DFT results

Task: estimate the PET-OMAD-S (machine-learned potential) result for Y₃PbC (space group Pm-3m).
Answer: cell volume per atom 23 A^3/atom

Q: What does DFT (PBEsol) give for Y₄Bi₃As (space group Pm-3m)?
A: The cell volume per atom is 29 A^3/atom.

Task: estimate the DFT (PBEsol) result for O3-NaCoO₂.
Answer: cell volume per atom 9 A^3/atom

Q: What does SevenNet-0 (machine-learned potential) give for AlBN2 (space group R3m) (-0.8% biaxial strain in the (0001) plane)?
A: The cell volume per atom is 8 A^3/atom.

Task: estimate the DFT (PBEsol) result for In₃NP₂ (space group P3m1).
Answer: cell volume per atom 22 A^3/atom

Task: estimate the PET-OMat-S (machine-learned potential) result for Zr3NbN4 (space group Pm-3m).
Answer: cell volume per atom 12 A^3/atom

Q: What does WC give for cubic AlP?
A: The cell volume per atom is 20 A^3/atom.

Q: What does SevenNet-0+D3(BJ) (machine-learned potential) give for ScAlN₂ (space group R3m) (uniaxial strain ε = +1% along [1-100])?
A: The cell volume per atom is 12 A^3/atom.

Task: estimate the DFT (PBEsol) result for HgAlGaS4 (space group I-4).
Answer: cell volume per atom 22 A^3/atom

Q: What does DFT-LDA give for half-Heusler NbFeSb (P = 12 GPa)?
A: The cell volume per atom is 16 A^3/atom.

Task: estimate the DFT (PBEsol) result for rhombohedral Sb (space group R-3m) (P = 1 GPa).
Answer: cell volume per atom 29 A^3/atom
In the lab, Sb (R-3m) at ambient pressure shows a volume of 30.14 Å³/atom (diffraction).

Q: What does r2SCAN meta-GGA give for α-GeTe?
A: The cell volume per atom is 28 A^3/atom.
Experiment gives GeTe (Fm-3m) a volume of 26.81 Å³/atom (diffraction).

Q: What does DFT (PBE) give for rock salt TiN?
A: The cell volume per atom is 10 A^3/atom.
Measurements on it find a volume of 9.51 Å³/atom (diffraction).

Task: estimate the DFT (PBEsol) result for FeB-type TiSi (space group Pnma).
Answer: cell volume per atom 15 A^3/atom

Task: estimate the EAM (force field) result for CuWAl₆ (space group P4/mmm).
Answer: cell volume per atom 16 A^3/atom

Q: What does MACE-MPA-0 (machine-learned potential) give for NiRuAl (space group P3m1)?
A: The cell volume per atom is 13 A^3/atom.

Q: What does DFT (PBEsol) give for BaAlGe (space group I4₁md)?
A: The cell volume per atom is 27 A^3/atom.

Q: What does PET-OMat-S (machine-learned potential) give for CaPd₂As₂ (space group I4/mmm)?
A: The cell volume per atom is 19 A^3/atom.

Task: estimate the WC result for CsCl-type LiAg (space group Pm-3m).
Answer: cell volume per atom 15 A^3/atom
Measurements on LiAg (Pm-3m) find a volume of 15.90 Å³/atom (diffraction).

Q: What does r2SCAN meta-GGA give for Cs₂GeF₆ (space group Fm-3m)?
A: The cell volume per atom is 20 A^3/atom.
As measured, it has a volume of 20.18 Å³/atom (diffraction).

Q: What does DFT (PBEsol) give for rutile-type SiO₂ (P = 16 GPa)?
A: The cell volume per atom is 7 A^3/atom.
Experiment gives SiO2 (P42/mnm) at ambient pressure a volume of 7.75 Å³/atom (diffraction).

Q: What does GFN1-xTB (tight binding) give for GaAl2P3 (space group P3m1)?
A: The cell volume per atom is 22 A^3/atom.

Q: What does DFT (PBE) give for wurtzite AlN (space group P63mc) (+2% uniaxial strain along [11-20])?
A: The cell volume per atom is 11 A^3/atom.
As measured, unstrained AlN (P63mc) has a volume of 10.43 Å³/atom (diffraction).

Task: estimate the DFT (PBEsol) result for anduoite (RuAs₂) ((100) in-plane biaxial strain of -0.75%).
Answer: cell volume per atom 16 A^3/atom
In the lab, unstrained RuAs2 (Pnnm) shows a volume of 16.61 Å³/atom (diffraction).